Simulation summary

GeSi9 [R3m], -2.25% biaxial strain in the (0001) plane by GGA-PBE => strain energy per atom 14.05 meV per atom, mean in-plane normal stress in the tension-positive convention -4.995 GPa
Ta3W2Ru5 [P2/m] by r²SCAN => D(E) averaged from about 0.2 eV below to about 0.2 eV above EF 0.571 states/eV per atom
PbSnSSe [Amm2], -0.8% uniaxial strain along [100] by vdW-DF-C09 => volume 25.8 Å³ per atom
SrZrAg2Pb2 [P-62m], at 2 GPa by r2SCAN+rVV10 => volume 23.8 Å³ per atom
HfSnSe4 [Cmmm] by GGA-PBEsol => D(E) averaged from about 0.2 eV below to about 0.2 eV above EF 0.184 states/eV per atom
VSn3S7Se [P3m1], +1% biaxial strain in the (0001) plane by rev-vdW-DF2 => magnetization M 0.08 μB per atom
Al2SbAs [Pmn21] by PBE+D3(BJ) => volume 25.7 Å³ per atom
alpha-CuInSe2 by PET-OMAD-S (machine-learned potential) => volume 24.1 Å³ per atom [experiment: volume 24.24 Å³/atom (diffraction)]
ZnWO4 [P2/c], +2% biaxial strain in the (100) plane by PET-OMat-S+D3(BJ) (machine-learned potential) => strain energy per atom 6.660 meV per atom, mean in-plane normal stress in the tension-positive convention 4.703 GPa
CdGaAlSe4 [I-4] by GGA-PBEsol (remark: without LO-TO splitting) => highest optical phonon frequency at Γ 367 cm^-1
MoSeTe [P63mc], at 8 GPa by LDA => volume 19.8 Å³ per atom
HfTa2N3 [P-3m1] by r²SCAN => D(E) averaged from about 0.2 eV below to about 0.2 eV above EF 0.359 states/eV per atom
HfSnSi2O8 [I-4m2] by HSE => calculated energy gap 4.27 eV
ScIn2AlO6 [P-6m2], on the lattice of ScGa2AlO6 by r2SCAN+rVV10 (remark: doubtful) => harmonic average of the effective mass of holes over crystal directions 2.432 m₀
α-MoB2 [P6/mmm] by vdW-DF-cx => D(E) averaged from about 0.2 eV below to about 0.2 eV above EF 0.490 states/eV per atom, average Fermi velocity 6.506 10⁵ m/s
Sn2GePb5 [Pmm2], +2% biaxial strain in the (001) plane by MACE-MPA-0 (machine-learned potential) => volume 38.5 Å³ per atom
Ge4S7Se [P3m1], +3% biaxial strain in the (0001) plane, other dimensions held by HSE => calculated energy gap 0.74 eV
MoP [P-6m2] by vdW-DF-cx => lowest zone-centre optic mode frequency (negative when imaginary) 409.6 cm^-1
In3Al2NP4 [R3m] by GFN1-xTB (tight binding) => C44 22.43 GPa, VRH Poisson's ratio 0.325, empirically predicted hardness HV 4.019 GPa, aggregate compressional wave velocity VP 5.085 km s⁻¹, transverse acoustic velocity vT in polycrystalline form 2.589 km s⁻¹, Debye temperature (elastic) 306.3 K
AgAu3Cu2Sn2 [Pm], -3% biaxial strain in the (001) plane by PET-MAD-S 1.6 (machine-learned potential) => volume 17.9 Å³ per atom
PtPdS4, 2D form, +1.5% biaxial strain in its plane by r²SCAN => E_vac − E_CBM 5.31 eV
Mg4CBr4 [I4/mmm], at 3 GPa by GGA-PBE => conduction-band effective mass 0.14 m₀
ZrN [P63/mmc], -1% biaxial strain in the (11-20) plane by r²SCAN (remark: without LO-TO splitting) => highest optical phonon frequency at Γ 644 cm^-1
SiO2 [P6222] by GGA-PBE => volume 14.0 Å³ per atom [experiment: volume 13.23 Å³/atom (diffraction)]
PtNiGeSi [Pm] by PET-OMat-S (machine-learned potential) => B0 151 GPa
TiTaMo6 [P4/mmm], +2% uniaxial strain along [100] by GGA-PBE => D(E) averaged from about 0.2 eV below to about 0.2 eV above EF 0.590 states/eV per atom, strain energy per atom 4.145 meV per atom, uniaxial tensile stress (negative in compression) 4.333 GPa
MoS2, sheet, +1.6% uniaxial strain in its plane, at right angles to a shortest lattice vector, other dimensions held by LDA (remark: without LO-TO splitting) => highest optical phonon frequency at Γ 473 cm^-1
C7Sn [P3m1] by GFN1-xTB (tight binding) (remark: doubtful: the cell is unstable against strain in DFT) => C44 52.01 GPa
YScInN3 [Cmmm] by RPBE (remark: doubtful: it includes the strain energy of another functional's geometry) => energy relative to the I4mm ordering 12.32 meV per atom
cuprite-type Ag2O, -0.8% biaxial strain in the (110) plane by HSE (remark: doubtful: the step to a band edge, which was taken from another method's bands, may not hold here) => calculated energy gap 1.21 eV [experiment: unstrained Ag2O (Pn-3m): band gap 1.4 eV (direct, approximate)]
BeHgZn2Te4 [I-42m] by PET-OMat-S+D3(BJ) (machine-learned potential) => Voigt–Reuss–Hill shear modulus 21.88 GPa, Hill Young's modulus EH 57.18 GPa, frequency of the highest optical mode at Γ in the computed cell 446.4 cm^-1, total energy with respect to the Pmm2 configuration with 29% unlike-atom pairs -0.231 meV per atom
t-ZrO2 by GW (G0W0@PBE) => calculated energy gap 5.49 eV [experiment: band gap 5.78 eV (tetragonal, direct)]